Relaxed structures from a DFT study of As on O's site in YOF (R-3m)

They can include metastable forms and reference structures, such as a clean host or a free molecule. Learned potentials proposed many of the starting structures, and made any amorphous part.

A periodic cell (AsF22O21Y22, charge -1), relaxed in r2SCAN with forces of up to 0.25 eV/Å left:
66
Lattice="7.5924 -6.5752 0 -7.5924 -2.1917 6.2998 -1.8981 -7.6711 -6.2998" pbc="T T T"
F 0.298 -8.912 -5.793
Y 3.513 -12.959 -4.535
Y 1.862 -9.813 -4.542
As -1.89 -7.658 -4.456
O 0.002 -11.054 -3.996
O 3.761 -10.851 -3.979
O 1.988 -7.63 -3.985
O -0.02 -13.169 -2.254
O -5.69 -9.856 -2.282
O -1.908 -9.903 -2.308
O 5.692 -9.857 -2.267
O 1.823 -9.846 -2.314
O -3.902 -6.515 -2.268
O 0.074 -6.505 -2.269
Y -1.907 -7.659 -1.784
Y -3.785 -10.977 -1.717
Y -0.027 -10.957 -1.722
Y 3.768 -10.931 -1.719
Y -5.704 -7.674 -1.726
Y 1.901 -7.664 -1.715
Y 5.716 -7.67 -1.673
Y 0.008 -4.36 -1.73
F -5.536 -12.116 -0.769
F 1.857 -11.989 -0.651
F -1.912 -11.908 -0.718
F -3.759 -8.762 -0.708
F 3.639 -8.846 -0.742
F -0.039 -8.731 -0.695
F -1.941 -5.508 -0.71
F 1.939 -5.489 -0.659
F -7.517 -8.735 -0.639
F 0.026 -2.272 -0.649
F 5.438 -7.932 0.53
F -1.866 -13.9 0.552
F -5.557 -7.587 0.638
F -0.036 -4.548 0.642
F -3.79 -10.916 0.703
F -0.003 -10.911 0.693
F -1.895 -7.681 0.722
F 1.875 -7.696 0.686
F -3.789 -4.401 0.693
F 3.692 -4.3 0.658
Y -7.313 -8.566 1.747
Y -5.654 -5.411 1.75
Y -0.037 -2.519 1.745
Y -1.898 -12.016 1.752
Y -3.722 -8.772 1.758
Y 0.007 -8.778 1.754
Y 3.792 -8.788 1.756
Y -1.914 -5.566 1.76
Y 1.853 -5.546 1.758
O 1.897 -9.853 2.303
O -1.87 -9.845 2.32
O -3.802 -6.582 2.321
O 0.003 -6.621 2.315
O 3.714 -6.593 2.295
O -7.533 -6.455 2.311
O -1.96 -3.408 2.328
O -3.758 -8.777 4.033
O 0.016 -8.783 4.049
O -5.662 -5.464 4.033
O -1.846 -5.546 4.007
Y -3.778 -6.579 4.578
Y 0.007 -6.602 4.638
Y -5.68 -3.285 4.612
F -1.953 -7.659 5.681

A periodic cell (AsF22O21Y22, charge +1), relaxed in r2SCAN with forces of up to 0.52 eV/Å left:
66
Lattice="7.5924 -6.5752 0 -7.5924 -2.1917 6.2998 -1.8981 -7.6711 -6.2998" pbc="T T T"
F -0.173 -8.672 -5.416
Y 3.405 -12.835 -4.864
Y 1.786 -9.757 -4.555
O -0.018 -11.05 -4.009
O 3.685 -10.847 -4.036
O 1.954 -7.62 -4.009
As -2.201 -7.513 -3.961
O -3.476 -6.746 -2.643
O 0.009 -13.216 -2.276
O 1.844 -9.853 -2.317
O 5.715 -9.909 -2.315
O -5.667 -9.818 -2.343
O -1.839 -9.931 -2.229
O 0.09 -6.572 -2.211
Y 3.827 -10.934 -1.801
Y -5.651 -7.703 -1.813
Y -3.785 -10.952 -1.703
Y 0.029 -11.025 -1.733
Y 1.953 -7.682 -1.714
Y 5.719 -7.717 -1.742
Y 0.024 -4.389 -1.741
Y -1.701 -7.775 -1.45
F 2.118 -12.157 -0.887
F 3.73 -8.867 -0.802
F -1.879 -11.988 -0.711
F -3.751 -8.681 -0.686
F -2.007 -5.566 -0.665
F 1.933 -5.506 -0.682
F 0.059 -2.248 -0.658
F -5.756 -11.855 -0.639
F -7.525 -8.782 -0.646
F 0.073 -8.817 -0.579
F -2.001 -14.039 0.529
F 5.522 -7.878 0.495
F 3.588 -4.164 0.508
F 0.121 -11.037 0.633
F -5.636 -7.607 0.638
F -0.061 -4.495 0.639
F -3.772 -10.912 0.668
F 1.927 -7.698 0.697
F -3.813 -4.357 0.69
F -1.853 -7.707 0.801
Y -1.884 -12.061 1.695
Y -3.738 -8.796 1.739
Y 3.821 -8.766 1.71
Y -7.388 -8.624 1.74
Y 1.81 -5.536 1.725
Y -5.653 -5.442 1.73
Y 0.047 -8.797 1.798
Y -1.936 -5.508 1.768
Y -0.031 -2.439 1.751
O 3.746 -6.491 2.222
O -1.836 -9.905 2.266
O 1.919 -9.856 2.334
O -3.799 -6.593 2.267
O -0.029 -6.597 2.311
O -7.549 -6.534 2.293
O -1.914 -3.356 2.327
O -3.754 -8.788 3.988
O -5.679 -5.47 3.992
O 0.007 -8.774 4.058
O -1.931 -5.477 4.055
Y -3.83 -6.59 4.492
Y 0 -6.574 4.585
Y -5.683 -3.269 4.583
F -1.977 -7.684 5.56

A periodic cell (AsF22O21Y22, charge +3), relaxed in r2SCAN:
66
Lattice="7.5924 -6.5752 0 -7.5924 -2.1917 6.2998 -1.8981 -7.6711 -6.2998" pbc="T T T"
F -0.267 -8.639 -5.419
Y 3.539 -13.107 -4.869
Y 1.889 -9.858 -4.546
O 3.737 -11.058 -4.026
O 0.036 -11.001 -4.006
O 1.886 -7.647 -3.996
As -1.933 -5.958 -3.214
O -0.37 -6.795 -2.456
O -1.88 -9.806 -2.387
O -3.459 -6.813 -2.435
O 0.021 -13.187 -2.316
O -5.667 -9.86 -2.325
O 1.961 -9.843 -2.278
O 5.686 -9.724 -2.287
Y 0.068 -11.021 -1.755
Y -5.675 -7.701 -1.813
Y -3.827 -10.99 -1.736
Y 3.876 -10.885 -1.69
Y 1.936 -7.712 -1.712
Y 5.73 -7.627 -1.745
Y -0.069 -4.326 -1.732
Y -1.884 -7.992 -1.27
F 2.042 -12.122 -0.862
F -1.883 -11.918 -0.76
F -7.488 -8.795 -0.766
F 1.706 -5.573 -0.83
F 0.012 -2.228 -0.684
F -5.808 -11.963 -0.607
F -3.829 -8.847 -0.603
F 0.062 -8.83 -0.606
F 3.874 -8.707 -0.621
F -1.906 -5.538 -0.525
F -1.862 -14.139 0.466
F -5.623 -7.625 0.607
F 3.655 -4.39 0.566
F -3.796 -11.017 0.742
F 0.066 -11.045 0.666
F 1.914 -7.679 0.685
F -3.836 -4.372 0.673
F 0.017 -4.403 0.68
F -1.619 -0.967 0.849
F -1.897 -7.731 0.876
Y -7.362 -8.714 1.462
Y -1.885 -12.02 1.69
Y 3.799 -8.8 1.739
Y -5.679 -5.469 1.722
Y 1.844 -5.52 1.708
Y 0.008 -2.392 1.688
Y -3.78 -8.803 1.809
Y 0.058 -8.783 1.802
Y -1.942 -5.499 1.782
O 3.788 -6.555 2.245
O -1.856 -9.872 2.28
O 1.926 -9.869 2.313
O -7.565 -6.652 2.282
O -3.829 -6.596 2.292
O -0.022 -6.57 2.277
O -1.904 -3.326 2.281
O -3.818 -8.791 4.029
O 0.029 -8.744 4.035
O -5.746 -5.478 3.983
O -1.962 -5.472 4.051
Y -3.878 -6.569 4.518
Y -0.012 -6.54 4.522
Y -5.697 -3.297 4.547
F -1.959 -7.663 5.531

A periodic cell (AsF22O21Y22, atomic moments summing to 0.7 μB), relaxed in r2SCAN with forces of up to 0.18 eV/Å left:
66
Lattice="7.5924 -6.5752 0 -7.5924 -2.1917 6.2998 -1.8981 -7.6711 -6.2998" pbc="T T T"
F 0.266 -8.849 -5.785
Y 1.843 -9.787 -4.563
Y 3.484 -12.885 -4.532
As -1.928 -7.684 -4.425
O -0.022 -11.055 -4.023
O 3.745 -10.811 -3.975
O -1.918 -9.805 -2.383
O -0.016 -13.17 -2.278
O 5.702 -9.865 -2.285
O -5.678 -9.83 -2.297
O 1.81 -9.831 -2.33
O -3.872 -6.512 -2.287
O 0.036 -6.526 -2.297
Y -0.032 -10.937 -1.756
Y 0.015 -4.361 -1.762
Y -3.788 -10.966 -1.721
Y 3.761 -10.907 -1.715
Y -5.7 -7.658 -1.742
Y 1.895 -7.66 -1.72
Y 5.71 -7.681 -1.697
Y -1.911 -7.615 -1.667
F -5.568 -12.081 -0.787
F 3.642 -8.812 -0.753
F 1.86 -11.984 -0.69
F -1.898 -11.903 -0.735
F -3.752 -8.757 -0.702
F -0.05 -8.731 -0.693
F -1.951 -5.497 -0.701
F 1.927 -5.496 -0.684
F 0.094 -2.283 -0.675
F -7.543 -8.723 -0.624
F 5.568 -8.16 0.501
F -1.942 -13.993 0.578
F -5.554 -7.583 0.619
F -0.045 -4.582 0.615
F 3.682 -4.272 0.637
F -3.793 -10.919 0.688
F 0.008 -10.915 0.679
F -1.89 -7.68 0.69
F 1.874 -7.698 0.681
F -3.789 -4.388 0.681
Y -1.895 -12.014 1.734
Y 3.803 -8.792 1.741
Y -7.285 -8.559 1.729
Y 1.846 -5.557 1.739
Y -5.645 -5.41 1.724
Y -0.071 -2.576 1.662
Y -3.718 -8.777 1.754
Y 0.025 -8.793 1.758
Y -1.92 -5.579 1.78
O -1.863 -9.851 2.303
O 1.914 -9.852 2.296
O -5.607 -9.806 2.309
O -3.797 -6.593 2.305
O -0.003 -6.63 2.313
O 3.742 -6.582 2.252
O -7.535 -6.469 2.278
O -1.955 -3.445 2.356
O -3.757 -8.777 4.022
O -1.853 -5.571 4.041
O -5.657 -5.479 3.999
O 0.022 -8.791 4.058
Y -3.785 -6.586 4.568
Y 0.013 -6.607 4.615
Y -5.655 -3.298 4.589
F -1.957 -7.749 5.741

A periodic cell (AsF22O21Y22, charge +2, atomic moments summing to 0.8 μB), relaxed in r2SCAN with forces of up to 0.12 eV/Å left:
66
Lattice="7.5924 -6.5752 0 -7.5924 -2.1917 6.2998 -1.8981 -7.6711 -6.2998" pbc="T T T"
F -0.242 -8.632 -5.421
Y 3.516 -13.079 -4.814
Y 1.878 -9.847 -4.564
O 3.713 -10.97 -4.066
O 0.011 -10.997 -4.012
As -1.914 -6.174 -3.154
O -1.89 -9.806 -2.375
O -3.772 -6.667 -2.446
O -0.011 -6.68 -2.412
O 0.002 -13.18 -2.321
O -5.67 -9.855 -2.324
O 1.937 -9.847 -2.281
O 5.694 -9.801 -2.273
Y 0.048 -11.008 -1.751
Y -5.702 -7.686 -1.822
Y -0.032 -4.385 -1.769
Y -3.821 -10.977 -1.728
Y 3.84 -10.948 -1.741
Y 1.933 -7.695 -1.731
Y 5.723 -7.669 -1.741
Y -1.872 -7.95 -1.303
F 1.951 -12.084 -0.782
F -1.871 -11.972 -0.758
F -7.508 -8.793 -0.742
F 1.814 -5.526 -0.741
F 0.014 -2.224 -0.682
F -5.805 -11.95 -0.621
F -3.803 -8.812 -0.631
F 0.033 -8.827 -0.625
F 3.891 -8.709 -0.624
F -1.923 -5.587 -0.498
F -1.888 -14.214 0.503
F -5.598 -7.635 0.597
F 3.679 -4.343 0.585
F -3.761 -10.996 0.68
F 0.042 -10.991 0.674
F 1.875 -7.708 0.664
F -3.827 -4.364 0.658
F -0.006 -4.395 0.67
F -1.881 -7.748 0.872
F -1.651 -0.962 0.859
Y -7.318 -8.697 1.51
Y -1.891 -12.093 1.715
Y 3.796 -8.795 1.725
Y -5.67 -5.454 1.701
Y 1.822 -5.517 1.694
Y 0 -2.36 1.691
Y -3.747 -8.814 1.79
Y 0.042 -8.805 1.797
Y -1.939 -5.493 1.783
O -5.643 -9.863 2.247
O -7.522 -6.592 2.232
O 3.731 -6.575 2.197
O -1.86 -9.911 2.309
O 1.927 -9.864 2.317
O -3.818 -6.593 2.287
O -0.031 -6.578 2.284
O -1.904 -3.321 2.285
O -3.803 -8.788 4.012
O 0.019 -8.755 4.035
O -5.729 -5.479 3.986
O -1.956 -5.471 4.062
Y -3.866 -6.579 4.519
Y -0.017 -6.552 4.536
Y -5.699 -3.297 4.549
F -1.972 -7.684 5.552

A periodic cell (AsF22O21Y22, charge +5), relaxed in r2SCAN with forces of up to 0.11 eV/Å left:
66
Lattice="7.5924 -6.5752 0 -7.5924 -2.1917 6.2998 -1.8981 -7.6711 -6.2998" pbc="T T T"
F -0.383 -8.574 -5.486
Y 3.539 -13.01 -4.873
Y 1.86 -9.826 -4.567
O 3.712 -10.964 -4.073
O 0.017 -10.975 -4.044
O 1.814 -7.629 -3.934
As -1.934 -5.716 -3.195
O 5.671 -10.694 -2.4
O -1.894 -9.748 -2.4
O -3.375 -6.567 -2.447
O -0.518 -6.552 -2.432
O 0.013 -13.151 -2.341
O 1.895 -9.857 -2.252
O -5.673 -9.846 -2.342
Y -0.01 -10.978 -1.793
Y -3.831 -10.947 -1.756
Y -5.709 -7.7 -1.803
Y 2.003 -7.738 -1.675
Y 5.757 -7.53 -1.67
Y 0.202 -4.347 -1.656
Y 3.618 -10.934 -1.551
Y -1.904 -7.916 -1.233
F 1.948 -12.166 -0.777
F -1.896 -11.952 -0.768
F -7.458 -8.757 -0.784
F 4.044 -8.821 -0.75
F 1.77 -5.634 -0.796
F -0.189 -2.316 -0.804
F -3.861 -8.746 -0.682
F -5.784 -11.913 -0.589
F 0.075 -8.693 -0.649
F -2.039 -5.744 -0.422
F -1.85 -14.282 0.441
F 0.037 -10.957 0.623
F -5.6 -7.659 0.648
F 3.645 -4.378 0.551
F -3.775 -10.901 0.701
F 2.03 -7.732 0.671
F 0.021 -4.424 0.652
F -3.876 -4.34 0.701
F -1.899 -7.952 0.944
F -1.552 -0.876 0.861
Y -7.374 -8.655 1.44
Y -1.89 -12.024 1.517
Y -5.663 -5.46 1.735
Y 1.869 -5.526 1.712
Y -0.013 -2.393 1.676
Y -3.802 -8.823 1.845
Y 0.065 -8.831 1.813
Y 3.815 -8.784 1.758
Y -1.92 -5.513 1.788
O 0.001 -6.607 2.234
O 1.93 -9.871 2.334
O -7.54 -6.596 2.264
O -3.81 -6.604 2.292
O 3.848 -6.517 2.273
O -1.901 -3.323 2.261
O -1.85 -10.091 2.482
O -3.787 -8.783 4.049
O 0.033 -8.731 4.05
O -5.662 -5.45 4.025
O -1.923 -5.445 4.047
Y -3.793 -6.541 4.515
Y 0.012 -6.529 4.485
Y -5.67 -3.256 4.556
F -1.952 -7.639 5.519

A periodic cell (AsF22O21Y22, charge +4, atomic moments summing to 0.7 μB), relaxed in r2SCAN with forces of up to 0.13 eV/Å left:
66
Lattice="7.5924 -6.5752 0 -7.5924 -2.1917 6.2998 -1.8981 -7.6711 -6.2998" pbc="T T T"
F -0.305 -8.597 -5.379
Y 3.514 -13.063 -4.9
Y 1.865 -9.832 -4.543
O 0.034 -10.996 -4.004
O 3.718 -11.041 -3.989
O 1.869 -7.616 -3.986
As -1.933 -5.957 -3.169
O -3.356 -6.912 -2.559
O -0.478 -6.851 -2.54
O 0.013 -13.189 -2.312
O -5.655 -9.856 -2.331
O -1.88 -9.867 -2.337
O 1.929 -9.814 -2.263
O 5.69 -9.81 -2.289
Y -5.684 -7.706 -1.82
Y 5.744 -7.638 -1.759
Y -3.838 -11.01 -1.727
Y 0.057 -11.038 -1.75
Y 1.948 -7.694 -1.704
Y 0.011 -4.233 -1.692
Y 3.799 -10.785 -1.648
Y -1.89 -8.046 -1.233
F 2.098 -12.139 -0.926
F 1.668 -5.581 -0.874
F -7.468 -8.787 -0.78
F -1.895 -12.01 -0.707
F 0.006 -2.2 -0.676
F -5.808 -11.937 -0.589
F -3.854 -8.828 -0.602
F 0.076 -8.801 -0.599
F 3.892 -8.694 -0.628
F -1.936 -5.595 -0.593
F -1.877 -14.313 0.503
F 3.628 -4.387 0.542
F 0.086 -11.061 0.642
F -5.628 -7.583 0.598
F 1.939 -7.661 0.681
F -3.833 -4.36 0.669
F 0.004 -4.398 0.667
F -3.796 -11.002 0.752
F -1.897 -7.747 0.901
F -1.589 -0.929 0.893
Y -7.343 -8.671 1.433
Y -1.888 -12.019 1.678
Y 3.817 -8.781 1.749
Y -5.669 -5.453 1.733
Y 1.841 -5.517 1.72
Y 0.001 -2.393 1.716
Y -3.779 -8.804 1.813
Y 0.072 -8.778 1.802
Y -1.939 -5.499 1.762
O -1.842 -9.903 2.291
O 1.938 -9.855 2.31
O -7.565 -6.641 2.323
O -3.832 -6.594 2.285
O -0.022 -6.569 2.274
O 3.797 -6.529 2.252
O -1.903 -3.329 2.282
O -3.804 -8.8 4.025
O 0.029 -8.747 4.032
O -1.963 -5.479 4.039
O -5.719 -5.445 3.996
Y -3.856 -6.572 4.503
Y -0.019 -6.547 4.518
Y -5.679 -3.266 4.545
F -1.974 -7.678 5.507

A periodic cell (AsF22O21Y22, charge +7), relaxed in r2SCAN with forces of up to 0.20 eV/Å left:
66
Lattice="7.5924 -6.5752 0 -7.5924 -2.1917 6.2998 -1.8981 -7.6711 -6.2998" pbc="T T T"
F 0.023 -8.835 -5.624
Y 3.528 -13.323 -4.812
O 4.385 -11.21 -4.593
Y -1.933 -9.919 -4.571
Y 1.878 -9.889 -4.631
F -1.919 -7.516 -4.587
O 0.025 -10.914 -4.031
O 1.909 -7.729 -3.86
O 1.899 -14.243 -3.836
As -1.91 -5.168 -3.459
O -3.185 -6.193 -2.677
O -0.615 -6.18 -2.674
O 5.71 -10.283 -2.504
O 2.097 -10.015 -2.372
O -1.891 -9.673 -2.36
O -0.025 -13.088 -2.273
O -5.777 -9.886 -2.208
Y -3.858 -10.926 -1.77
Y 0.037 -10.904 -1.843
Y -5.907 -7.753 -1.637
Y 2.165 -7.805 -1.645
Y 3.737 -10.957 -1.359
Y -1.885 -7.719 -1.444
Y 0.09 -4.364 -1.36
F -1.911 -11.93 -0.873
F 0.128 -8.542 -0.87
F 3.993 -8.838 -0.766
F -3.871 -8.457 -0.775
F 2.062 -12.234 -0.694
F -5.75 -12.107 -0.685
F 1.726 -5.69 -0.73
F -0.133 -2.229 -0.7
F -7.732 -8.716 -0.645
F -1.901 -5.469 -0.48
F 0.105 -10.868 0.556
F -3.873 -10.796 0.632
F 2.039 -7.733 0.726
F 5.621 -7.708 0.704
F 3.737 -4.441 0.676
F -1.867 -7.754 0.762
F -5.742 -7.691 0.809
F 0.045 -4.352 0.824
F -3.852 -4.346 0.822
Y -1.889 -11.592 1.266
Y -7.364 -8.979 1.528
O -0.657 -13.449 1.667
Y -5.668 -5.461 1.728
Y -3.793 -8.68 1.82
Y 0.096 -8.702 1.777
Y -1.906 -5.473 1.836
Y 1.887 -5.492 1.796
Y 3.772 -8.794 1.852
O 1.887 -9.923 2.338
O 0.013 -6.553 2.301
O -3.828 -6.535 2.308
O -1.897 -3.27 2.326
O -1.866 -9.799 2.356
O -5.864 -5.601 3.95
O 0.038 -8.731 4.005
O -1.939 -5.455 4.048
O -3.735 -8.721 4.066
Y -0.026 -6.519 4.499
Y -1.822 -9.723 4.572
Y -3.816 -6.53 4.554
Y -5.747 -3.345 4.553
F -1.793 -7.63 5.616

A periodic cell (AsF22O21Y22, charge +6, atomic moments summing to 0.8 μB), relaxed in r2SCAN with forces of up to 0.17 eV/Å left:
66
Lattice="7.5924 -6.5752 0 -7.5924 -2.1917 6.2998 -1.8981 -7.6711 -6.2998" pbc="T T T"
F 0.056 -8.802 -5.641
Y 3.573 -13.286 -4.763
Y -1.912 -9.951 -4.578
Y 1.932 -9.884 -4.631
O 4.219 -11.044 -4.549
F -1.905 -7.682 -4.496
O 0.049 -10.917 -4.054
O 1.906 -14.239 -3.866
O 1.917 -7.709 -3.875
As -1.9 -5.208 -3.512
O -3.305 -6.247 -2.598
O -0.501 -6.24 -2.599
O 5.695 -10.339 -2.496
O 2.07 -9.984 -2.361
O -1.881 -9.72 -2.353
O -0.018 -13.088 -2.307
O -5.783 -9.873 -2.222
Y -3.85 -10.917 -1.773
Y 0.041 -10.906 -1.846
Y 2.135 -7.781 -1.66
Y -5.878 -7.731 -1.659
Y -1.889 -7.713 -1.486
Y 3.728 -10.969 -1.394
Y 0.081 -4.376 -1.406
F 0.121 -8.533 -0.86
F -1.911 -11.972 -0.848
F 3.983 -8.827 -0.792
F -3.864 -8.497 -0.81
F 1.993 -12.199 -0.684
F -5.719 -12.093 -0.686
F 1.76 -5.656 -0.719
F -0.141 -2.223 -0.706
F -7.748 -8.658 -0.625
F -1.909 -5.482 -0.478
F 0.071 -10.78 0.527
F -3.852 -10.731 0.603
F -1.887 -7.765 0.743
F 2.033 -7.731 0.715
F 5.603 -7.684 0.695
F 3.755 -4.455 0.661
F -5.71 -7.722 0.772
F 0.042 -4.363 0.794
F -3.875 -4.344 0.8
Y -1.89 -11.594 1.301
Y -7.382 -8.937 1.561
Y -5.737 -5.471 1.732
O -0.437 -13.247 1.765
Y 3.769 -8.792 1.834
Y -3.793 -8.672 1.816
Y 0.086 -8.698 1.765
Y -1.932 -5.469 1.815
Y 1.902 -5.486 1.765
O 1.874 -9.92 2.332
O -3.855 -6.525 2.301
O 0.005 -6.543 2.272
O -1.904 -3.269 2.311
O -1.869 -9.792 2.382
O 0.044 -8.716 4.002
O -5.844 -5.574 3.975
O -1.938 -5.453 4.027
O -3.733 -8.699 4.074
Y -0.019 -6.505 4.468
Y -1.826 -9.696 4.596
Y -3.821 -6.513 4.555
Y -5.745 -3.333 4.556
F -1.737 -7.605 5.649

A periodic cell (AsF22O21Y22, charge +1), relaxed in r2SCAN with forces of up to 0.31 eV/Å left:
66
Lattice="7.5924 -6.5752 0 -7.5924 -2.1917 6.2998 -1.8981 -7.6711 -6.2998" pbc="T T T"
F 0.138 -9.05 -5.782
Y 1.838 -9.798 -4.561
Y 3.545 -12.911 -4.513
As -1.935 -7.867 -4.109
O -0.063 -11.099 -3.969
O 3.746 -10.827 -3.971
O 1.928 -7.612 -4.016
O -1.896 -9.305 -2.751
O 5.694 -9.859 -2.316
O -5.669 -9.823 -2.3
O 1.815 -9.81 -2.335
O 0.011 -13.194 -2.212
O -3.887 -6.466 -2.211
O 0.039 -6.495 -2.235
Y 0.042 -10.941 -1.753
Y 0.028 -4.348 -1.798
Y -3.847 -10.957 -1.726
Y 3.759 -10.865 -1.705
Y -5.68 -7.663 -1.727
Y 5.687 -7.677 -1.72
Y 1.883 -7.64 -1.715
Y -1.907 -7.439 -1.482
F -5.586 -12.041 -0.803
F -1.897 -11.735 -0.833
F 0.058 -2.283 -0.774
F 1.85 -11.931 -0.673
F -3.658 -8.805 -0.685
F -0.127 -8.783 -0.677
F 3.631 -8.787 -0.727
F 1.984 -5.497 -0.657
F -7.551 -8.808 -0.587
F -1.965 -5.372 -0.632
F -1.984 -1.633 0.473
F -5.565 -7.601 0.615
F 0.003 -4.665 0.579
F -1.926 -14.157 0.695
F -3.819 -10.952 0.693
F -0.001 -10.936 0.703
F 1.843 -7.704 0.687
F -3.784 -4.365 0.732
F 3.717 -4.254 0.678
F -1.879 -7.634 0.778
Y -0.023 -2.635 1.457
Y -1.902 -12.006 1.743
Y 3.828 -8.787 1.734
Y -7.36 -8.583 1.729
Y -5.641 -5.412 1.73
Y -3.749 -8.779 1.763
Y 0.025 -8.801 1.773
Y 1.868 -5.585 1.768
Y -1.911 -5.566 1.851
O -1.883 -9.853 2.289
O 1.923 -9.844 2.303
O -3.795 -6.591 2.325
O 3.78 -6.579 2.257
O -7.542 -6.49 2.262
O 0.01 -6.625 2.37
O -1.862 -3.431 2.379
O -3.78 -8.784 4.01
O -5.651 -5.483 3.999
O 0.01 -8.79 4.061
O -1.855 -5.563 4.104
Y -3.798 -6.6 4.592
Y 0.019 -6.632 4.629
Y -5.658 -3.298 4.571
F -1.95 -7.784 5.771

A periodic cell (AsF22O21Y22, charge -1), relaxed in r2SCAN with forces of up to 0.22 eV/Å left:
66
Lattice="7.5924 -6.5752 0 -7.5924 -2.1917 6.2998 -1.8981 -7.6711 -6.2998" pbc="T T T"
F 0.083 -9.41 -5.83
Y 1.867 -9.831 -4.559
Y 3.428 -13.065 -4.538
As -1.893 -7.634 -4.536
O 3.762 -10.929 -4.056
O 1.938 -7.634 -4.026
O 0.043 -11.131 -3.889
O -5.678 -9.891 -2.315
O -1.875 -9.878 -2.307
O 5.635 -9.863 -2.305
O 1.843 -9.848 -2.328
O -3.908 -6.557 -2.266
O 0.046 -6.5 -2.259
O -0.046 -13.219 -2.174
Y 3.757 -10.957 -1.756
Y -3.779 -10.943 -1.763
Y -1.904 -7.655 -1.808
Y -0.014 -10.977 -1.676
Y -5.72 -7.709 -1.681
Y 1.887 -7.666 -1.727
Y 5.683 -7.679 -1.683
Y -0.011 -4.345 -1.692
F -5.487 -12.066 -0.714
F -1.991 -11.902 -0.709
F 3.653 -8.884 -0.746
F -3.779 -8.777 -0.698
F -0.029 -8.738 -0.685
F -1.943 -5.486 -0.712
F 1.913 -5.5 -0.678
F 1.864 -11.973 -0.644
F -0.219 -2.295 -0.611
F -7.353 -8.939 -0.546
F -1.361 -13.825 0.485
F 5.141 -7.5 0.489
F -0.02 -10.922 0.705
F -1.916 -7.666 0.706
F 1.867 -7.695 0.679
F -5.559 -7.532 0.672
F -0.001 -4.552 0.673
F -3.797 -4.4 0.702
F 3.635 -4.341 0.663
F -3.782 -10.899 0.753
Y -1.904 -12.022 1.742
Y 3.779 -8.779 1.732
Y -1.93 -5.53 1.739
Y -3.74 -8.764 1.759
Y -0.009 -8.774 1.765
Y -7.335 -8.469 1.778
Y 1.826 -5.574 1.799
Y -5.651 -5.386 1.782
Y 0.086 -2.513 1.753
O -1.917 -3.326 2.24
O -1.878 -9.836 2.325
O 1.88 -9.833 2.314
O -3.807 -6.564 2.34
O -0.032 -6.628 2.332
O 3.631 -6.62 2.391
O -7.508 -6.384 2.41
O -3.779 -8.758 4.033
O -1.864 -5.478 3.961
O 0.004 -8.778 4.08
O -5.663 -5.431 4.089
Y -0.036 -6.585 4.645
Y -3.79 -6.545 4.591
Y -5.678 -3.27 4.626
F -1.917 -7.462 5.692

A periodic cell (AsF22O21Y22, charge +1), relaxed in r2SCAN with forces of up to 0.27 eV/Å left:
66
Lattice="7.5924 -6.5752 0 -7.5924 -2.1917 6.2998 -1.8981 -7.6711 -6.2998" pbc="T T T"
F 0.069 -9.366 -5.844
Y 3.524 -13.036 -4.557
Y 1.858 -9.833 -4.567
As -1.853 -7.895 -4.126
O 3.739 -10.914 -4.016
O 1.91 -7.633 -4.028
O -0.037 -11.152 -3.895
O -1.882 -9.316 -2.739
O 5.653 -9.858 -2.347
O -5.673 -9.842 -2.308
O 1.834 -9.821 -2.333
O -3.87 -6.523 -2.23
O 0.041 -6.479 -2.223
O -0.015 -13.225 -2.145
Y -3.831 -10.928 -1.768
Y 0.005 -4.331 -1.77
Y 0.067 -10.965 -1.699
Y 3.755 -10.909 -1.747
Y -5.687 -7.682 -1.693
Y 5.658 -7.673 -1.715
Y 1.883 -7.646 -1.711
Y -1.905 -7.448 -1.485
F -5.536 -12.028 -0.781
F -1.908 -11.713 -0.82
F 1.868 -11.955 -0.667
F -3.672 -8.81 -0.678
F -0.12 -8.783 -0.666
F 3.672 -8.847 -0.731
F 1.97 -5.488 -0.669
F -0.171 -2.29 -0.694
F -1.967 -5.362 -0.65
F -7.504 -8.905 -0.523
F 5.344 -7.628 0.526
F -5.563 -7.583 0.648
F 0.008 -4.684 0.597
F -1.835 -14.165 0.689
F -3.814 -10.947 0.722
F 0.003 -10.939 0.706
F 1.857 -7.703 0.676
F -3.797 -4.381 0.739
F 3.686 -4.304 0.69
F -1.904 -7.616 0.774
Y 0.077 -2.668 1.499
Y -1.925 -12.016 1.731
Y 3.811 -8.769 1.715
Y -3.762 -8.777 1.772
Y 0.008 -8.798 1.784
Y -7.35 -8.529 1.767
Y 1.857 -5.609 1.798
Y -1.933 -5.537 1.824
Y -5.646 -5.391 1.755
O -1.893 -9.844 2.292
O 1.909 -9.828 2.311
O 3.72 -6.579 2.347
O -7.542 -6.447 2.298
O -1.871 -3.354 2.283
O -3.81 -6.576 2.351
O -0.012 -6.636 2.375
O -3.801 -8.777 4.02
O -1.855 -5.478 4.04
O -5.684 -5.445 4.042
O 0.002 -8.797 4.082
Y -3.806 -6.568 4.603
Y -0.022 -6.621 4.634
Y -5.662 -3.277 4.583
F -1.925 -7.593 5.676
